Calculated properties

We ran HSE06 on AgCuNa4Cs2O4 [Cmmm] and found that its calculated band gap is 3.2 eV.

We ran HSE06 on a (100) film of Ni2Si (about 8 Å thick, with Co for the outermost Ni) and found that its calculated band gap is 0.0 eV.

When the (101) surface of Cs2RuO2Cl4 [I4/mmm] (11.6 Å film) is calculated with MS-PBEl, the calculated band gap is 2.0 eV.

When a (110)-oriented NbRbS3 surface [Cmc21] (film thickness 12.2 Å) is calculated with HSE06 (remark: doubtful: the cells may differ in a second way, such as a distortion that only some of them made, so their differences needn't come from the stated change), the calculated band gap is 1.0 eV.

When LiNaK2Te2 [P-4m2] is calculated with r2SCAN, the calculated band gap is 2.9 eV.

We ran HISS on MoTi4 [I4/m] and found that its calculated band gap is 0.0 eV.

When a (10-10)-oriented film of YLi3As2 (thickness t ≈ 11 Å (ordered-cell indices), Na substitution at the outermost Li sites) is calculated with HSE06, the calculated band gap is 0.6 eV.

We ran AM05 on a (101)-oriented ZnCaBa4 surface [P4/mmm] (film thickness 8.0 Å) and found that its calculated band gap is 0.0 eV.

When orthorhombic InAgSe2 is calculated with CAM-B3LYP, the calculated band gap is 3.6 eV. Measurements on InAgSe2 (I-42d) find a band gap of 1.2 eV (powder, optical band gap).

When the (100) surface of CaMgGa3 [I-4m2] (6.3 Å film) is calculated with r2SCAN+D4, the calculated band gap is 0.0 eV.

We ran r2SCAN on CoRhSrSi2 [I-4m2] and found that its calculated band gap is 0.0 eV.

We ran PBEsol on a (010)-oriented Al2MoTi surface [Imm2] (film thickness 8.4 Å) and found that its calculated band gap is 0.0 eV.

We ran PBE0@PBE on anti-CdCl2-type Cs2O [R-3m] and found that its calculated band gap is 3.0 eV. When it is measured, the band gap is 2.1 eV (n-type, approximate).

When a (100)-oriented Pd2V surface [Immm] (film thickness 9.4 Å) is calculated with HISS, the calculated band gap is 0.0 eV.

When a (101)-oriented SnGaMg4 surface [P4/mmm] (film thickness 11.4 Å) is calculated with HSE06, the calculated band gap is 0.0 eV.

When a (110)-oriented Ga3NiCo2 surface [P4/mmm] (film thickness 5.9 Å) is calculated with HSE06, the calculated band gap is 0.0 eV.

We ran HSE06+D3(BJ) on an isolated sheet of Mo3NbS4Se4 [Cm] (2-layer) and found that its calculated band gap is 0.0 eV.

We ran LDA on a (111)-oriented GaPu3 surface [Pm-3m] (film thickness 7.7 Å) (remark: not the ground state) and found that its calculated band gap is 0.0 eV.

When the (10-10) surface of Y3Au2Ag3 [P-62m] (6.4 Å film) is calculated with PBEsol, the calculated band gap is 0.0 eV.

We ran HSE06 on a (110)-oriented MoTaHf2Si2 surface [Pmc21] (film thickness 9.7 Å) and found that its calculated band gap is 0.0 eV.

We ran MS2 on Al2Ag2S3Te [C2] and found that its calculated band gap is 1.9 eV.

We ran mTASK on Cs4KRb3Hg4Te4 [P222] and found that its calculated band gap is 3.6 eV.

When Cu2Ni3Ge2 [R-3m] is calculated with HSE12s, the calculated band gap is 0.0 eV.

We ran HSE06 on a (100)-oriented HgBeS2 surface [Pna21] (film thickness 16.0 Å) and found that its calculated band gap is 2.7 eV.

When a (100)-oriented film of Rh2BaGeP (~8 Å thick, outermost Rh replaced by Ru) is calculated with HISS, the calculated band gap is 0.0 eV.

When the (100) surface of Ca2Ni2Zn [Immm] (6.1 Å film) is calculated with HSE03, the calculated band gap is 0.0 eV.

When InSc3N4 [C2/c] is calculated with r2SCAN, the calculated band gap is 1.4 eV.

When La2Sb [Pnma] is calculated with WC, the calculated band gap is 0.0 eV. Measurements on La2Sb (I4/mmm) find a band gap of 0 eV (a metal, no gap).

We ran r2SCAN on a (100)-oriented GaMgSrGe2 surface [I-4m2] (film thickness 8.6 Å) and found that its calculated band gap is 0.0 eV.

We ran r2SCAN on the (010) surface of Sc3Hf2ZrN6 [C2/m] (14.3 Å film) and found that its calculated band gap is 0.0 eV.

When Cd3ZnAs4O14 [P1] is calculated with HSE06, the calculated band gap is 3.7 eV.

When a (100)-oriented Au4SrBa surface [Immm] (film thickness 4.7 Å) is calculated with r2SCAN, the calculated band gap is 0.0 eV.